First-principles data

compound	space group	system	experiment	functional	remark	highest zone-center phonon frequency [cm-1]
DyGaO3	R3c, #161	-	-	MACE-MPA-0 (machine-learned potential)	without LO-TO splitting	643
Co2PtNi	Pmmm	-	-	PET-OMat-S (machine-learned potential)	without LO-TO splitting	239
CdPbO3	Pm-3m, #221	-	-	MACE-MPA-0 (machine-learned potential)	without LO-TO splitting	712
WSiC2	P63mc, #186	+3% biaxial strain in the (0001) plane	-	PET-OMat-S (machine-learned potential)	without LO-TO splitting	697
YScAlN3	P3m1, #156	-	-	PET-OMAD-S (machine-learned potential)	without LO-TO splitting	675
ZrS2	-	sheet, +4.8% uniaxial strain in its plane, at right angles to a shortest lattice vector, other dimensions held	-	DFT-LDA	without LO-TO splitting	332
ordered PbSe0.125Te0.875	C2/m, #12	-	-	PET-MAD-S 1.6 (machine-learned potential)	without LO-TO splitting	124
In3PAs2	I-4m2, #119	-1.5% biaxial strain in the (001) plane	-	SevenNet-l3i5 (machine-learned potential)	without LO-TO splitting	315
AuInSe2	P3m1, #156	-	-	PET-MAD-S 1.6 (machine-learned potential)	without LO-TO splitting	217
CoPtNi2Si4	Pm	-	-	GFN1-xTB (tight binding)	doubtful: it relaxed to a cell whose proportions differ from the given one's by over 8%; without LO-TO splitting	356
ordered GeS0.5Se0.5	P4/mmm, #123	-	-	PET-OMat-S (machine-learned potential)	without LO-TO splitting	136
CuPt-ordered InP0.5As0.5	-	+0.5% uniaxial strain along [0001]	-	GFN1-xTB (tight binding)	without LO-TO splitting	326
MoRu	P-6m2, #187	-2.4% biaxial strain in the (0001) plane	-	DFT (PBE)	without LO-TO splitting	150
As3SbSeTe5	Cm, #8	-	-	PET-OMAD-S (machine-learned potential)	without LO-TO splitting	188
perovskite MgGeO3	Pnma, #62	-	MgGeO3 (R-3): highest zone-centre phonon 722 cm⁻¹ (powder, Raman and infrared spectroscopy)	DFT (PBEsol)	without LO-TO splitting	738
Sn2SrCaTi4O12	I4/mmm, #139	-	-	DFT-LDA	without LO-TO splitting	854
rhombohedral Sb	-	-0.75% uniaxial strain along [1-100]	unstrained Sb (R-3m): highest zone-centre phonon 155.8 cm⁻¹ (single crystal, 7 K, femtosecond pump-probe reflectivity)	DFT (PBE)	without LO-TO splitting	146
ZnInAl	P4mm, #99	-	-	DFT (PBEsol)	without LO-TO splitting	272
rutile HfO2	P42/mnm, #136	-3% uniaxial strain along [100]	unstrained HfO2 (P21/c): highest zone-centre phonon 773 cm⁻¹ (Raman scattering)	DFT (PBEsol)	without LO-TO splitting	807
BN	F-43m	-1.2% uniaxial strain along [110]	unstrained BN (zinc blende (cubic), F-43m): highest zone-centre phonon 1056 cm⁻¹ (Raman scattering)	non-SCC DFTB (tight binding)	without LO-TO splitting	922
Co2Ag2In3Al3	Pm, #6	-	-	PET-OMat-S (machine-learned potential)	without LO-TO splitting	334
L11 NiCu	R-3m, #166	at 3 GPa	-	DFT (PBE)	without LO-TO splitting	276
YPtBi	F-43m	-3% biaxial strain in the (111) plane	-	DFT-LDA	without LO-TO splitting	185
CsHgIBr2	P4/mmm, #123	-	-	DFT (PBE)	without LO-TO splitting	114
Mg2SnPBr3	P4/mmm, #123	-	-	SevenNet-l3i5 (machine-learned potential)	without LO-TO splitting	185
GeSe	-	sheet, -3% biaxial strain in its plane	-	PET-OMat-S (machine-learned potential)	doubtful: it relaxed to a cell whose proportions differ from the given one's by over 8%; without LO-TO splitting	224
Ge2ZrTiO6	P4/mmm, #123	-	-	SevenNet-0 (machine-learned potential)	without LO-TO splitting	794
ordered Sn0.625Ge0.375O	Imm2, #44	-	-	rVV10	without LO-TO splitting	517
InSbPAs	Pmm2, #25	on the lattice of InGaPAs	-	PET-OMAD-S (machine-learned potential)	without LO-TO splitting	347
WMoTe4	Pmmn	-1.5% uniaxial strain along [001]	-	rVV10	without LO-TO splitting	267
Ga2AlP3	Imm2, #44	-	-	DFT (PBE)	without LO-TO splitting	423
Ba10InAl10Sb	Pmm2, #25	-	-	MACE-MPA-0 (machine-learned potential)	without LO-TO splitting	261